DFT results

formula; space group; system; functional; remark; result; experimental value
H2HfSe; R-3m; -3% (0001) biaxial strain, out-of-plane dimension fixed; HSE06+D3; without LO-TO splitting; ω_max(Γ) 1554 1/cm; -
C6HfSn2Ti3; P3m1; -; HSE; doubtful; electron effective mass m* 1.06 m_e; -
GeO5Sb2; Cmc21; -; LC-ωPBE; -; theoretical minimum direct band gap 8.738 eV; -
θ-MnN; I4/mmm; biaxial ε∥ = +1.6%, (001) plane; WC; -; "density of states within about 0.4 eV of the Fermi energy 0.431 states/eV per atom; largest atomic spin magnetic moment 3.121 μ_B"; unstrained MnN (θ, tetragonally distorted rocksalt, I4/mmm): ordered moment 3.3 μB (for Mn, 298 K, neutron powder diffraction)
As4MgSn2Zn; I-4; biaxial ε∥ = -1%, (100) plane; r²SCAN; -; minimum optical phonon frequency ω_min at the Γ point (imaginary modes negative) 63.93 1/cm; -
As4OsSi4; P1; fixed OsSi4P4 cell; HSE; -; theoretical band gap 2.04 eV; -
HfS4Sn; P-3m1; +1.5% (0001) biaxial strain, out-of-plane dimension fixed; DFT-LDA; -; theoretical minimum direct band gap 1.532 eV; -
K3BrCl2F6; C2/m; -; DFT-LDA; -; electron effective mass m* 1.12 m_e; -
MgRu4Zr; F-43m; biaxial ε∥ = +2%, (001) plane; PET-OMAD-S (machine-learned potential); without LO-TO splitting; ω_max(Γ) 298 1/cm; -
beta-Ge3N4; -; biaxial ε∥ = -1%, (10-10) plane; r²SCAN; -; "minimum optical phonon frequency ω_min at the Γ point (imaginary modes negative) 112.8 1/cm; direction-averaged optical dielectric constant 4.731; long-wavelength index of refraction (isotropic average) 2.175"; unstrained Ge3N4 (Fd-3m): refractive index 2.4 (Brillouin scattering combined with laser ultrasonics)
Sc2GeS4; R-3m; -; DFT-LDA; -; V/N 21.0 Å3/atom; -
D022 Al3Ti; -; -; BEEF-vdW; -; enthalpy of formation -0.41 eV/atom; formation enthalpy -146.4 kJ/mol (DO22, 298 K)
CCo3Sc; Pm-3m; -; HSE; -; theoretical band gap 0.00 eV; -
NbNiPt; C2/c; biaxial ε∥ = +4.5%, (001) plane; v2-sregTM; -; density of states within about 0.2 eV of the Fermi energy 0.727 states/eV per atom; -
CaF6Mn; R-3; -4.5% uniaxial strain parallel to [0001]; HISS; -; theoretical band gap 6.86 eV; -
Co7Al2; P-3m1; -; GGA-PBEsol; -; "spin polarization P close to the Fermi level -74.13 %; Hill-averaged shear modulus GH 70.79 GPa; polycrystalline Young's modulus (Hill) 190.6 GPa; second-order elastic constant C11 354.8 GPa; second-order elastic constant C12 156.6 GPa; second-order elastic constant C13 110.8 GPa"; -